- Ni2HgSi, slab model of the (110) surface, thickness: approx. 8 Å, indexing: ordered cell, substitution: Mg for outermost Hg: GGA-PBE (remark: doubtful) density of states within about 0.2 eV of the Fermi level 0.416 states/eV per atom
- ordered Na0.5Li0.5Cl (P4/mmm): HSE06 hybrid DFT calculated smallest direct gap 7.049 eV
- HfZrGe2S2 (P4mm), neutral Hf-site vacancy, 24-atom cell, chemical potentials of the pure elements: PET-MAD-S 1.6 (machine-learned potential) formation energy 3.48 eV
- Na2IrO3 (C2/m): DFT-LDA density of states within about 0.4 eV of the Fermi level 0.516 states/eV per atom, spin polarisation near the Fermi level -32.53 %, largest spin moment on one atom 0.563 μB [observed: ordered moment = 0.22 μB (for Ir, at a low temperature, by neutron diffraction, on a single crystal)]
- HfSnSe4, 2D sheet: GGA-PBE work function 5.78 eV
- Ti3CN2(10-10) (P-3m1), 7.9 Å thick layer: GGA-PBE mean distance to the nearest neighbour 1.986 Å, distance between the film's outermost nuclei 6.605 Å, shortest distance between two atoms 1.895 Å
- InN (I4/mmm), neutral interstitial H, biaxially strained by -0.75% in the (001) plane, supercell of 32 atoms, indium-rich: GGA-PBE formation energy 0.93 eV
- GaAlNP (P3m1): GGA-PBEsol (remark: doubtful) elastic constant C44 52.65 GPa, Poisson's ratio (Hill average) 0.315, Vickers hardness (empirical estimate) 7.562 GPa, longitudinal speed of sound in a polycrystal 6.880 km/s, transverse speed of sound in a polycrystal 3.577 km/s, elastic Debye temperature 483.0 K
- CuZnSn (Fmmm): GGA-PBE volume 19.0 Å³ per atom
- Ti3TaAl8 (Cm), neutral H interstitial, 24-atom cell, from the pure elements: PET-MAD-S 1.6 (machine-learned potential) formation energy 0.27 eV
- Cd6S5Se (P-3m1): GGA-PBEsol lattice constant a 3.848 Å, lattice constant c 18.89 Å
- kotoite (Mg3B2O6), Cu atom occupying a Mg lattice site (site 2 of 2), 1 of 12 replaced: GGA-PBEsol substitution energy 5.12 eV
- LiMnAs (P4/nmm), neutral Mn-site vacancy, calculated in a cell of 24 atoms: GGA-PBEsol mean outward shift of the defect site's first shell of neighbours -0.069 Å, largest shift of a host atom 0.110 Å
- Heusler MnCo2Si(110) (Fm-3m), 3.9 Å thick layer: GGA-PBE work function 4.45 eV
- ordered MgTe0.25Se0.75(11-20) (R3m), 4.3 Å thick layer: SCAN calculated band gap 3.38 eV
- Cd3SeTe2 (Pm), neutral Te antisite on the Se site (site 2 of 2), calculated in a cell of 24 atoms: HSE06@PBE calculated widest gap near the Fermi level 1.306 eV, calculated gap between filled and empty levels 1.306 eV